Computed values

Within PET-MAD-S 1.6+D3(BJ) (machine-learned potential), ordered In0.25Ga0.75Se [Cm, No. 8] (biaxially strained by +1.6% in the (100) plane) is found to have a volume of 26 Å³ per atom.

Within DFT-LDA, LaAlSi [I41md, No. 109] (biaxially strained by +1.2% in the (001) plane) is found to have a volume of 22 Å³ per atom.

Within r2SCAN meta-GGA, InSn [P63/mmc] is found to have a volume of 29 Å³ per atom.

AgCdVO4 [Pnma, No. 62] was studied in DFT (PBE), where its volume equals 14 Å³ per atom. Experiment gives it a volume of 13.29 Å³/atom (diffraction).

Within DFT-LDA, Rb2PdTe2 [Immm] (-1.5% biaxial strain in the (001) plane) is found to have a volume of 32 Å³ per atom.

Within SevenNet-l3i5 (machine-learned potential), Si3C2Ge [Cm] (at 6 GPa) is found to have a volume of 13 Å³ per atom.

Within MACE-MPA-0 (machine-learned potential), Ba3HfTi2O9 [P4/mmm, No. 123] is found to have a volume of 14 Å³ per atom.

Within DFT (PBE), LuTaN2F2 [P-4m2] is found to have a volume of 12 Å³ per atom.

Within SevenNet-l3i5+D3(BJ) (machine-learned potential), MgZnHgTe3 [Imm2] is found to have a volume of 32 Å³ per atom.

Within PET-OMat-S (machine-learned potential), Ag3Cu3Pb2 [Pmm2] is found to have a volume of 19 Å³ per atom.

Ta2Nb2C2TeS [Pmm2, No. 25] (+3% uniaxial deformation along [010]) was studied in RPBE, where its volume equals 16 Å³ per atom.

Within PET-OMat-S (machine-learned potential), Cu2Ga2S3Se [C2] is found to have a volume of 20 Å³ per atom.

Within DFT-LDA, Sn2CSe6 [C222, No. 21] (3 GPa) is found to have a volume of 29 Å³ per atom.

Within r2SCAN+D3(BJ), BiSbSe3 [R3m, No. 160] is found to have a volume of 28 Å³ per atom.

calcite-type nickel carbonate (-1% uniaxial deformation along [11-20]) was studied in PET-OMat-S (machine-learned potential), where its volume equals 9 Å³ per atom. Experimentally, unstrained NiCO3 (R-3c) has a volume of 8.98 Å³/atom (diffraction).

ordered Ga0.5Al0.5P [R3m, No. 160] was studied in PBE+D3(BJ), where its volume equals 20 Å³ per atom.